DFT results

LiZnF<sub>3</sub> in Pm-3m, no. 221 was studied in r2SCAN, where its ΔE<sub>f</sub> equals -2.29 eV/atom.
Sn<sub>2</sub>Si<sub>3</sub>CGe<sub>4</sub> in R3m, no. 160 (at 6 gigapascals) was studied in GFN1-xTB (tight binding), where its volume per atom equals 20.4 Å3/atom.
La<sub>2</sub>OSe<sub>2</sub> in P2<sub>1</sub>/c, no. 14 ((001)-plane biaxial strain: +1.6%) was studied in PBE, where its calculated minimum direct energy gap equals 2.014 eV.
InSn<sub>2</sub>N in P6<sub>3</sub>/mmc, no. 194 was studied in PBE, where its cell length a equals 3.332 Å, its c-axis length equals 17.88 Å, its density ρ equals 7.074 g/cc and its average nearest-neighbor distance equals 2.660 Å.
ordered Cd<sub>0.5</sub>Zn<sub>0.5</sub>Te in R3m, no. 160 was studied in LDA, where its lowest q = 0 optical phonon frequency ν<sub>opt</sub> (minus sign if imaginary) equals 34.24 cm-1.
Ga<sub>3</sub>P<sub>2</sub>As in P3m1, no. 156 was studied in r2SCAN, where its ΔE<sub>f</sub> equals -0.50 eV/atom.
Within LDA, ordered Ga<sub>0.5</sub>Al<sub>0.5</sub>Sb<sub>0.25</sub>P<sub>0.25</sub>As<sub>0.5</sub> in Ama2, no. 40 is found to have a m<sub>e</sub>* of 0.14 m₀.
Within rev-vdW-DF2, ordered Ga<sub>0.5</sub>In<sub>0.5</sub>As<sub>0.5</sub>Sb<sub>0.5</sub> in R3m, no. 160 (remark: without LO-TO splitting) is found to have a highest-frequency Γ mode without LO–TO splitting of 209 cm-1.
ordered Ti<sub>0.5</sub>Zr<sub>0.5</sub>O<sub>2</sub> in Cmmm, no. 65 was studied in PBEsol, where its volume per atom equals 11.5 Å3/atom.
AgInO2 in P3m1 was studied in LDA (remark: without LO-TO splitting), where its highest-frequency Γ mode without LO–TO splitting equals 534 cm-1. In the lab, AgInO2 (3-layer polytype, R-3m) shows a highest zone-centre phonon of 614 cm⁻¹ (powder, Raman).
Ni<sub>3</sub>Ag<sub>3</sub>Sn<sub>2</sub> in Pmm2, no. 25 (-0.8% strain applied along the [001] axis) was studied in LDA, where its density of states within about 0.2 eV of the Fermi energy equals 0.631 states/eV per atom.
Within r²SCAN+rVV10, ordered Sn<sub>0.25</sub>Ge<sub>0.25</sub>Si<sub>0.5</sub>O<sub>2</sub> in C2, no. 5 (+1.6% strain applied along the [100] axis) is found to have a m<sub>e</sub>* of 0.54 m₀.